crystal; symmetry; system; method; remark; result; lab value
TaPdZn2; P4/mmm, no. 123; -; r2SCAN+SOC; -; "electronic DOS in a window of about ±0.2 eV centered on the Fermi energy 0.368 states/eV per atom; mean carrier speed at the Fermi energy 5.647 10⁵ m/s"; -
Sc2CuSi2; P4/mbm, no. 127; -; PET-OMAD-S (machine-learned potential); without LO-TO splitting; highest optical phonon frequency at Γ 407 1/cm; -
SiGe; P3m1; -; PET-OMat-S (machine-learned potential); -; ΔEf 0.03 eV per atom; -
NiSiP; F-43m, no. 216; -; r2SCAN+rVV10; -; "electronic DOS in a window of about ±0.2 eV centered on the Fermi energy 0.518 states/eV per atom; mean carrier speed at the Fermi energy 5.755 10⁵ m/s; polarization-averaged intraband plasma energy 6.107 eV; ρ0λ averaged over transport directions 8.538 10⁻¹⁶ Ω m²"; -
TiWCoPt; Pmmm, no. 47; -; DFT (LDA); -; cell volume per atom 13.5 Å3/atom; -
Hg5S3Te2; I-4m2; on the lattice of Cd5S3Te2; MACE-MPA-0 (machine-learned potential); without LO-TO splitting; highest optical phonon frequency at Γ 226 1/cm; -
Zn2Hg2SSeTe2; Fmm2; -; MS2; -; calculated VBM–CBM gap 0.00 eV; -
MgZn3O2S2; Pmm2, no. 25; -; GW (G₀W₀@r2SCAN); -; calculated VBM–CBM gap 2.62 eV; -
Ir2Rh; Immm, no. 71; -; DFT (PBEsol); -; "electronic DOS in a window of about ±0.2 eV centered on the Fermi energy 0.961 states/eV per atom; mean carrier speed at the Fermi energy 5.641 10⁵ m/s; polarization-averaged intraband plasma energy 8.678 eV; ρ0λ averaged over transport directions 4.540 10⁻¹⁶ Ω m²"; -
Ba2Sr2Ti2Te3Se5; P1; -; DFT (PBEsol); -; ΔEf -1.48 eV per atom; -
Cd4Zn3S5Te2; R3m, no. 160; under biaxial strain of -0.5% in the (0001) plane; DFT (r2SCAN); -; "strain-induced change in total energy 0.374 meV per atom; average of the two in-plane principal stresses (tension taken as positive) -0.475 GPa"; -
ScRhH6; R-3m, no. 166; -; hybrid DFT (HSE06); doubtful: it includes the strain energy of another functional's geometry; ΔEf -0.34 eV per atom; -
In2P2S2Te5Se; P1, no. 1; -0.5% axial strain in the [010] direction; DFT (PBEsol); -; "strain-induced change in total energy 0.039 meV per atom; tension-positive uniaxial stress -0.091 GPa"; -
MoCu3; Pm-3m, no. 221; -; DFT (r2SCAN); not the ground state; ΔEf 0.50 eV per atom; -
LiAgIn2Te4; I-4, no. 82; -; DFT (PBEsol); -; ΔEf -0.40 eV per atom; -
HfTaRh2; P-1, no. 2; -; PET-OMat-S (machine-learned potential); -; "polycrystalline shear modulus in the Voigt-Reuss-Hill approximation 53.42 GPa; E_VRH 146.9 GPa; highest Γ-point phonon frequency of the simulation cell 198.0 1/cm; Hill-averaged Poisson ratio 0.375; vL (polycrystal) 4.410 km s⁻¹; isotropic aggregate VS 1.973 km s⁻¹"; -
MgCd2Zn2Se5; Imm2, no. 44; -; DFT (PBEsol); -; electron effective mass 0.10 m_e; -
OsPt4; I4/m, no. 87; -; DFT (PBEsol); -; bulk modulus B0 318 GPa; -
NiPt2Au9; C2/m, no. 12; under biaxial strain of +3% in the (001) plane; DFT (r2SCAN); -; frequency of the lowest Γ-point optical mode (negative values denote imaginary frequencies) 43.85 1/cm; -
HfZrC2; P4/mmm, no. 123; -; PET-OMAD-S (machine-learned potential); -; "polycrystalline shear modulus in the Voigt-Reuss-Hill approximation 147.3 GPa; E_VRH 362.7 GPa; highest Γ-point phonon frequency of the simulation cell 547.7 1/cm; alloy formation enthalpy from the Fm-3m parent compounds ZrC and HfC 4.357 meV per atom; Hill-averaged Poisson ratio 0.231; vL (polycrystal) 6.565 km s⁻¹"; -
CsKS; P42/mmc; -; GAM; -; bulk modulus B0 15 GPa; -
Ge3C; Imm2; -; PET-OMat-S (machine-learned potential); -; ΔEf 0.60 eV per atom; -
Ca3MgCu2; P4/mmm, no. 123; under biaxial strain of -1% in the (100) plane; DFT (r2SCAN); -; "length of lattice vector c 11.77 Å; mass density 3.035 g cm⁻³; mean nearest-neighbour (NN) spacing 3.117 Å; distance from calcium to the closest atom in its first coordination shell 3.036 Å; longest Ca–neighbour distance in the first coordination sphere 3.075 Å"; -
α-magnesium sulfate; -; -; DFT (r2SCAN); -; "unit-cell edge length a 5.171 Å; b-axis length 7.874 Å; length of lattice vector c 6.426 Å; mass density 3.055 g cm⁻³; mean nearest-neighbour (NN) spacing 1.558 Å"; a = 5.175, b = 7.876, c = 6.495 Å (300 K, diffraction, on the paper's own axes), density = 2.93 g/cm³
rhombohedral tricalcium silicate; R3m, no. 160; +0.5% axial strain in the [0001] direction; M06-2X; -; calculated minimum direct band gap 7.082 eV; -
InSeO3F; P21/m, no. 11; -; PBEsol+D3(BJ); -; calculated VBM–CBM gap 2.90 eV; -
AlSiTe3; C2/m, no. 12; -; r2SCAN+rVV10; -; average distance from the Al site to its 6 nearest neighbors 2.835 Å; -
MgHg3SeTe3; R3m, no. 160; under biaxial strain of -0.8% in the (0001) plane; r2SCAN+D3(BJ)-ATM; -; "strain-induced change in total energy 0.989 meV per atom; average of the two in-plane principal stresses (tension taken as positive) -0.602 GPa"; -
Au4H4SeS3; Cm, no. 8; -2.4% equibiaxial strain in (100), other strain components zero; rVV10; without LO-TO splitting; highest optical phonon frequency at Γ 2392 1/cm; -
Ba2ZnO2BrCl; Cm, no. 8; -; WC; doubtful: it includes the strain energy of another functional's geometry; alloy formation enthalpy from the C2/m parent compounds Ba2ZnO2Cl2 and Ba2ZnO2Br2 3.837 meV per atom; -
nitrous oxide (N2O); Pnma, no. 62; -; PBEsol+D3(BJ); -; cell volume per atom 15.7 Å3/atom; -
Al3PAs2; P3m1; +2% uniaxial strain along [1-100], other dimensions held; DFT (r2SCAN); -; "mean nearest-neighbour (NN) spacing 2.423 Å; distance from arsenic to the closest atom in its first coordination shell 2.453 Å; longest As–neighbour distance in the first coordination sphere 2.468 Å"; -